willemite-II silicon nitride | PBE+D3(BJ) | mean atomic volume: 9.6 A^3/atom; vs measured: Si3N4 (P63/m): volume = 10.39 Å³/atom (200 K, diffraction)
CsCl-type TlI (Pm-3m) | LDA | transverse elastic wave velocity in the polycrystal: 1.198 km/s | Θ_D (elastic): 122.8 K; vs measured: TlI (Cmcm): Debye temperature = 103 K (polycrystal, calorimetric, specific heat at 1.7-20 K)
CoPd (#123), alternating spin-up and spin-down (100) planes | PBEsol | magnetic moment per atom: 0.00 μB per atom; vs measured: CoPd (phase not stated): saturation moment per atom = 1.16 μB
SnSi5 (P3m1), +1% biaxial strain in the (0001) plane | GFN1-xTB (tight binding) (remark: without LO-TO splitting) | maximum zone-center phonon frequency (no LO-TO splitting): 463 cm^-1
silver carbonate (#12) | RPBE | calculated minimum direct band gap: 0.951 eV
Ge2ScGaTe5 (#156) | rev-vdW-DF2 | density of states within about 0.2 eV of the Fermi energy: 0.412 states/eV per atom
MgZnO2 (#26) | PET-OMat-S+D3(BJ) (machine-learned potential) | mean atomic volume: 12.0 A^3/atom
Mg2Cd4ZnSe7 (R3m), +1% uniaxial strain along [0001] | PBEsol | mean atomic volume: 26.9 A^3/atom
AlSbP2Br2 (#10) | PBEsol | mean atomic volume: 23.3 A^3/atom
NaNbS2 (#194), +3% (10-10) biaxial strain | r2SCAN | conduction-band effective mass: 0.59 m0
W6MoN7 (#8) | PBE | distance from nitrogen to the closest atom in its first coordination shell: 2.150 Å | longest N bond length in the first coordination shell: 2.247 Å
In2GaAs2Sb (#156) | PBE | density: 5.276 g/cm³ | ⟨d_NN⟩: 2.659 Å | a-axis lattice constant: 4.383 Å | lattice constant c: 10.80 Å | average distance from the As site to its 4 nearest neighbors: 2.662 Å
alumina (#160), +1.5% (0001) biaxial strain | PBEsol (remark: without LO-TO splitting) | maximum zone-center phonon frequency (no LO-TO splitting): 780 cm^-1; vs measured: unstrained Al2O3 (corundum, R-3c): highest zone-centre phonon = 751 cm⁻¹ (ceramic, Raman backscattering)
Sn2BiPCl2, ultrathin sheet | HSE06@PBE | calculated minimum direct band gap: 1.003 eV
manganese sulfide (#119), -1.5% (001) biaxial strain | PBE | mean atomic volume: 20.4 A^3/atom; vs measured: unstrained MnS (F-43m): volume = 21.95 Å³/atom (diffraction)
α-cesium lead iodide (#221) | PBE | density: 4.593 g/cm³ | ⟨d_NN⟩: 3.458 Å | a-axis lattice constant: 6.387 Å | average distance from the I site to its 2 nearest neighbors: 3.194 Å; vs measured: a = 6.289 Å (cubic perovskite)
CuSnF6 (#148), [0001] axis strained uniaxially by -2% | PBEsol | average strain perpendicular to the loading direction: 1.280 %
Eu7F12Cl2 (#174) | PBE+U | a-axis lattice constant: 10.16 Å | lattice constant c: 3.973 Å
HfTi2VO8 (#47), [001] axis strained uniaxially by +2% | r2SCAN | maximum atom-resolved spin moment: 1.025 μ_B
CsTiBr3 (#194) | PBE | mean atomic volume: 33.2 A^3/atom; vs measured: volume = 32.27 Å³/atom (diffraction)
CsNiRhF6 (Imma) | PBE+U | magnetic moment per atom: 0.00 μB per atom
In3GaAl2N6 (Cm) | PBE+D3(BJ) | calculated minimum direct band gap: 0.816 eV
Fe5Co3Pt2 (#123) | PW91 | magnetic moment per atom: 2.01 μB per atom
La2PtGeO6 (#148) | PBEsol | mean atomic volume: 12.6 A^3/atom
HfPtS4 (#10), (100) in-plane biaxial strain of -3.6%, no out-of-plane cell relaxation | PBE (remark: doubtful) | conduction-band effective mass: 0.60 m0
LuNbO4 (P-4m2) | HSE03 | calculated minimum direct band gap: 3.133 eV
NbMoCo4 (#216), -2.4% (001) biaxial strain | PBEsol | density: 10.13 g/cm³ | ⟨d_NN⟩: 2.401 Å | distance from niobium to the closest atom in its first coordination shell: 2.678 Å | longest Nb bond length in the first coordination shell: 2.829 Å | strain component in the direction normal to (001): 2.531 %
NaLiY2S4 (#8) | SevenNet-l3i5 (machine-learned potential) (remark: without LO-TO splitting) | maximum zone-center phonon frequency (no LO-TO splitting): 316 cm^-1
La4Ti3O12 (#148) | PBEsol | hole conductivity effective mass (directional harmonic mean): 1.215 m0
Si2CGe (#156), shear strain of +1.5% between the [11-20] and [1-100] directions | PBE | density of states within about 0.4 eV of the Fermi energy: 0.189 states/eV per atom | strain energy per atom: 0.379 meV/atom | shear component of the stress tensor: 0.621 GPa
La2YAlO6 (#187) | MACE-MPA-0 (machine-learned potential) (remark: without LO-TO splitting) | maximum zone-center phonon frequency (no LO-TO splitting): 836 cm^-1
Mo3WS8 (#44), +1.5% strain along the [001] axis, no transverse cell relaxation | MACE-MPA-0+D3(BJ) (machine-learned potential) | strain energy per atom: 3.489 meV/atom | applied uniaxial stress (σ > 0 for tension): 4.115 GPa